Computed values

Crystal  Space group  Case  Method  Theoretical band gap [eV]  experiment
vacancy-ordered double perovskite rubidium hexachlorotellurate(IV)  Fm-3m  (111) face, 12.2 Å film  DFT-r2SCAN  2.95  bulk Rb2TeCl6 (Fm-3m): optical gap = 2.38 eV (300 K, diffuse reflectance)
cinnabar-type cadmium(II) telluride  -  -  PBE+D3  0.33  CdTe (F-43m): band gap = 1.56 eV (bulk)
trigonal ordered LiIn0.5Ga0.5O2  P-3m1  -  HSEsol  3.41  -
ZnBi2Te4  R-3m  sheet, 1 layer  DFT-HSE06  0.97  -
vacancy-ordered double perovskite rubidium hexachloropalladate(IV)  -  -  LDA+SOC  1.08  -
marcasite-type osmium diphosphide  Pnnm  (010) face, 8.8 Å film  DFT-HSE06  0.70  bulk OsP2 (Pnnm): band gap = 1.13 eV (powder, 298 K, diffuse reflectance)
tetragonal CrTaO4 (chromium(III) tantalate)  I4_1md  -  DFT-r2SCAN  1.91  CrTaO4 (alloy, P42/mnm): band gap = 2.82 eV (UV-vis diffuse reflectance)
AgInTe2  I-42d  (110) surface, 9.1 Å film  HSE06@PBE  1.77  bulk AgInTe2 (I-42d): band gap = 1.04 eV
TiO2 (titanium(IV) oxide)  -  (100) surface slab, about 9 Å thick  RPBE  2.34  -
ZnSiPAs  R3m  -  MS2  0.00  -
In2NP  -  (100) film, about 8 Å thick (on the ordered crystal's own axes), with Sb for the outermost P  r2SCAN+D4  1.27  -
CuPt-ordered In0.5Al0.5P  -  (11-20) face, 8.0 Å film  HSE06@PBE  2.10  In0.5Al0.5P (alloy, F-43m): smallest direct gap = 2.61 eV (film, 6e+17 carriers per cm³, p-type cladding layer in laser structure, photoreflectance)